Computed values

Q: What does SevenNet-l3i5 (machine-learned potential) give for tetragonal PdNiGaAl in P4mm, #99 (remark: doubtful: it relaxed to a cell whose proportions differ from the given one's by over 8%)?
A: The Voigt–Reuss–Hill shear modulus is 27.42 GPa, the Young's modulus E in the Hill approximation is 77.24 GPa, the elastic tensor component C11 is 165.3 GPa, the elastic tensor component C12 is 116.9 GPa, the elastic tensor component C13 is 135.9 GPa and the elastic tensor component C33 is 165.0 GPa.

Task: estimate the HSE12 result for TaCu3 in Pm-3m.
Answer: wavenumber of the lowest-lying optical phonon at the Brillouin zone centre (negative if imaginary) 87.04 cm^-1

Task: estimate the DFT-PBEsol result for tetragonal MgNb₂Ti in P4/mmm, #123 (remark: doubtful).
Answer: density of states within about 0.2 eV of the Fermi energy 1.020 states/eV per atom and mean Fermi speed 2.733 10⁵ m/s

Q: What does r²SCAN+D3(BJ) give for AlPt3 in Pm-3m?
A: The E_form is -0.73 eV/atom.
Measurements on AlPt3 (P4/mbm) find a formation enthalpy of -280 kJ/mol, or -0.7255 eV/atom (quoted from the de Boer 1988 and Pretorius 1991 compilations).